DFT results

| Compound | Space group | System | Functional | Remark | Result | measured |
|---|---|---|---|---|---|---|
| MgNi2Al | P4/mmm | uniaxially strained by +2.25% along [110], zero transverse strain | r2SCAN meta-GGA | - | calculated band gap 0.00 eV | - |
| YAgTiS4 | Imma | - | HSE06 hybrid DFT | - | calculated smallest direct gap 0.780 eV | - |
| NbWSi | Fmmm | - | vdW-DF3-opt2 | - | density of states within about 0.2 eV of the Fermi level 0.793 states/eV per atom | - |
| Ti2Cd | I4/mmm | - | HISS+SOC | - | volume 18.1 Å³ per atom | volume = 18.36 Å³/atom (diffraction) |
| Nb2FePtSn2 | I-42d | -1.5% isotropic strain within the (100) plane | r2SCAN+rVV10 | - | energy relative to the unstrained cell 8.021 meV/atom; mean in-plane stress, positive in tension -4.635 GPa | - |
| ZrRu2Si | Fm-3m | -3% uniaxial strain parallel to [001] | r2SCAN meta-GGA | - | density 9.183 g/cm³; mean distance to the nearest neighbour 2.664 Å; shortest distance from Ru to its first shell of neighbours 2.664 Å; longest distance from Ru to its first shell of neighbours 2.664 Å; mean transverse strain 0.767 % | - |
| SnZrCl6 | R-3 | +1.6% uniaxial strain along [0001], other dimensions held | DFT (PBEsol) | without LO-TO splitting | highest zone-center phonon 320 cm⁻¹ | - |
| BaZn5 | P6/mmm | - | HSE06 hybrid DFT | - | calculated band gap 0.00 eV | - |